DFT results

LaRhSi3 (space group I4mm, no. 107)
functional: DFT (PBE)
remark: without LO-TO splitting
highest Γ-point phonon frequency: 353 cm⁻¹

wurtzite CdO
functional: PBE+D3(BJ)
remark: without LO-TO splitting
highest Γ-point phonon frequency: 431 cm⁻¹
measured: CdO (rocksalt, Fm-3m): highest zone-centre phonon 262 cm⁻¹ (infrared measurements)

TaSi2 (space group I4/mmm, no. 139)
functional: PBE+SOC
remark: without LO-TO splitting
highest Γ-point phonon frequency: 338 cm⁻¹

ordered Si0.375Ge0.625 (space group P-43m, no. 215), under biaxial strain of -0.5% in the (001) plane
functional: DFT (PBE)
remark: without LO-TO splitting
highest Γ-point phonon frequency: 396 cm⁻¹

ZnAl2SnN4 (space group Pm, no. 6)
functional: PET-OMat-S (machine-learned potential)
remark: without LO-TO splitting
highest Γ-point phonon frequency: 713 cm⁻¹

Th2InH4 (space group I4/mcm, no. 140)
functional: DFT (PBEsol)
remark: without LO-TO splitting
highest Γ-point phonon frequency: 1281 cm⁻¹

Al4TeSe2S (space group P3m1)
functional: PET-OMat-S+D3(BJ) (machine-learned potential)
remark: without LO-TO splitting
highest Γ-point phonon frequency: 453 cm⁻¹

Li6PBi (space group P-6m2), +1.5% biaxial strain in the (0001) plane
functional: PET-OMAD-S (machine-learned potential)
remark: without LO-TO splitting
highest Γ-point phonon frequency: 475 cm⁻¹